Crystal & Symmetry & System & experiment & Method & Volume [Å³/atom] \\
\hline
CdCoNd2Mg & No. 123 & - & - & PET-OMat-S (machine-learned potential) & 27.4 \\
ZnCuNiY & No. 160 & - & - & SevenNet-0 (machine-learned potential) & 17.2 \\
Pt3Ni3Ti4 & No. 12 & periodic 2/2 multilayer & - & MACE-MPA-0 (machine-learned potential) & 14.5 \\
In4NiCuAg2 & No. 187 & periodic 1/1 multilayer & - & MACE-MPA-0 (machine-learned potential) & 19.5 \\
In4HgSeTeS & Pm & 2 + 2 superlattice & - & r²SCAN & 26.7 \\
HfVSe4 & P-3m1 & 2 + 2 superlattice & - & rev-vdW-DF2 & 22.3 \\
Fe6WMo & No. 38 & periodic 1/1 multilayer & - & EAM (force field) & 12.5 \\
CoMnN2 & No. 115 & periodic 2/2 multilayer & - & PBEsol & 9.3 \\
Ni4Co2MoMn & No. 123 & periodic 1/1 multilayer & - & PBEsol & 11.0 \\
CrCo2In & Fm-3m & - & - & r²SCAN & 13.2 \\
VSc2PO8 & No. 13 & periodic 2/2 multilayer & - & PBEsol & 11.0 \\
rock-salt HgTe & - & - & HgTe (F-43m): volume 33.70 Å³/atom (diffraction) & LDA & 26.2 \\
CuInRbKCl6 & No. 166 & periodic 2/2 multilayer & - & MACE-MPA-0 (machine-learned potential) & 26.7 \\
body-centered cubic Au & - & - & Au (Fm-3m): volume 16.96 Å³/atom (diffraction) & PBEsol & 17.3 \\
PtIrSi2 & No. 26 & periodic 1/1 multilayer & - & HSEsol & 14.2 \\
Ir2SiGeP2 & No. 6 & periodic 1/1 multilayer & - & WC & 15.4 \\